Task: estimate the DFT-r2SCAN result for GdGa3O6 [R3] (+2.4% uniaxial strain along [0001]).
Answer: largest atomic spin magnetic moment 6.899 Bohr magnetons, strain-induced change in total energy 4.074 meV per atom and axial stress under uniaxial loading (tensile positive) 5.052 GPa

Task: estimate the HSEsol result for MnCr2Te4 [P-1].
Answer: largest atomic spin magnetic moment 4.517 Bohr magnetons

Q: What does r2SCAN+SOC give for MnTe [I-4m2]?
A: The largest atomic spin magnetic moment is 4.375 Bohr magnetons and the largest absolute orbital contribution to an atom's magnetic moment is 0.018 Bohr magnetons.
In experiments on MnTe (P63/mmc), the ordered moment is 4.35 μB (single crystal, for Mn, single-crystal neutron diffraction at 90 K).

Task: estimate the PBEsol0 result for SrFe2O6 [P-31m] (remark: not the ground state).
Answer: largest atomic spin magnetic moment 2.595 Bohr magnetons

Q: What does rVV10 give for copper metasilicate (CuSiO3) [Pmma] (-3% axial strain in the [010] direction) (remark: not the ground state)?
A: The largest atomic spin magnetic moment is 0.662 Bohr magnetons, the strain-induced change in total energy is 10.99 meV per atom and the axial stress under uniaxial loading (tensile positive) is -9.973 GPa.

Q: What does DFT-PBEsol give for CsNdS2 [P6_3/mmc] ((0001) biaxial strain, ε = -3%)?
A: The largest atomic spin magnetic moment is 2.900 Bohr magnetons, the strain-induced change in total energy is 14.43 meV per atom and the average in-plane stress (tensile positive) is -2.623 GPa.

Q: What does rev-vdW-DF2+U give for Li2CrOCl5 [Cm]?
A: The largest atomic spin magnetic moment is 1.298 Bohr magnetons.

Task: estimate the r2SCAN+D3(BJ) result for Ca5VO6 [C2/m] (+2% axial strain in the [010] direction) (remark: not the ground state).
Answer: largest atomic spin magnetic moment 2.416 Bohr magnetons

Q: What does MS2 give for MgCdMn4Te6 [P3m1] (in the unit cell of MgCdZn4Te6)?
A: The largest atomic spin magnetic moment is 4.405 Bohr magnetons.

Q: What does DFT-PBEsol give for KErS2 [R-3m] (remark: not the ground state)?
A: The largest atomic spin magnetic moment is 2.785 Bohr magnetons.

Q: What does r2SCAN-L give for MnPtF6 [R-3]?
A: The largest atomic spin magnetic moment is 4.501 Bohr magnetons.

Q: What does vdW-DF-C09 give for RbOsF6 [R-3m] (in the unit cell of CsOsF6)?
A: The largest atomic spin magnetic moment is 2.019 Bohr magnetons.

Q: What does TASK give for Cs2MoOF5 [I4mm]?
A: The largest atomic spin magnetic moment is 0.976 Bohr magnetons.

Q: What does PBEsol+SOC give for Pb2CrSbO6 [C2/m]?
A: The largest atomic spin magnetic moment is 2.711 Bohr magnetons and the largest absolute orbital contribution to an atom's magnetic moment is 0.054 Bohr magnetons.

Task: estimate the DFT-HSE06 result for Tl2MnSnS4 [I-42m].
Answer: largest atomic spin magnetic moment 4.470 Bohr magnetons

Q: What does DFT-PBEsol give for ZrMn2O6 [P-31m] (at 5 GPa) (remark: not the ground state)?
A: The largest atomic spin magnetic moment is 2.473 Bohr magnetons.

Q: What does r2SCANh give for RuNO2F6 [Cmmm]?
A: The largest atomic spin magnetic moment is 1.883 Bohr magnetons.

Q: What does DFT-r2SCAN give for CaMnCr4Se8 [F-43m]?
A: The largest atomic spin magnetic moment is 4.441 Bohr magnetons.

Q: What does PBEsol+SOC give for CaCuF6 [R-3]?
A: The largest atomic spin magnetic moment is 0.488 Bohr magnetons and the largest absolute orbital contribution to an atom's magnetic moment is 0.033 Bohr magnetons.

Task: estimate the HISS result for NaCrTiS4 [Cm] (at 2.5 GPa).
Answer: largest atomic spin magnetic moment 2.935 Bohr magnetons

Task: estimate the r2SCAN+SOC result for α-oxygen (O).
Answer: largest atomic spin magnetic moment 0.832 Bohr magnetons and largest absolute orbital contribution to an atom's magnetic moment 0.001 Bohr magnetons

Task: estimate the vdW-DF-cx result for CdCrF6 [R-3].
Answer: largest atomic spin magnetic moment 1.817 Bohr magnetons

Q: What does PBEsol0 give for spinel nickel germanate (ε_biax = +2% in the (001) plane, all other strains zero)?
A: The largest atomic spin magnetic moment is 1.733 Bohr magnetons, the strain-induced change in total energy is 11.64 meV per atom and the average in-plane stress (tensile positive) is 9.194 GPa.
As measured, unstrained Ni2GeO4 (spinel, Fd-3m) has an ordered moment of 2.2 μB (for Ni, neutron diffraction).

Q: What does TASK give for gadolinium vanadate (GdVO4) [P2/c] (in the unit cell of GdTaO4)?
A: The largest atomic spin magnetic moment is 6.756 Bohr magnetons.

Q: What does DFT-r2SCAN give for CsNa2CeCl6 [R3]?
A: The largest atomic spin magnetic moment is 0.994 Bohr magnetons.

Task: estimate the HSE06+D3(BJ) result for VPtS3Se [P3m1].
Answer: largest atomic spin magnetic moment 1.403 Bohr magnetons

Task: estimate the r2SCAN+rVV10 result for iron tetrafluoride (FeF4) [Cmmm] (remark: not the ground state; doubtful: the result may have an error that comes from the set-up or the analysis).
Answer: largest atomic spin magnetic moment 3.190 Bohr magnetons

Q: What does DFT (LDA) give for Rb2V2BrCl5 [Amm2] (remark: not the ground state; doubtful)?
A: The largest atomic spin magnetic moment is 2.021 Bohr magnetons.

Task: estimate the r2SCAN+SOC result for LaTi2InC [P4/mmm].
Answer: largest atomic spin magnetic moment 0.759 Bohr magnetons and largest absolute orbital contribution to an atom's magnetic moment 0.017 Bohr magnetons

Q: What does DFT-r2SCAN give for K2VI3F [Immm]?
A: The largest atomic spin magnetic moment is 2.411 Bohr magnetons.

Q: What does DFT-HSE06 give for HgMn4S2Te3 [R3m] (remark: not the ground state)?
A: The largest atomic spin magnetic moment is 4.644 Bohr magnetons.

Q: What does DFT-r2SCAN give for Li3CeBi2 [P-3m1] ((10-10) biaxial strain, ε = +1.5%)?
A: The largest atomic spin magnetic moment is 1.060 Bohr magnetons, the strain-induced change in total energy is 2.780 meV per atom and the average in-plane stress (tensile positive) is 1.197 GPa.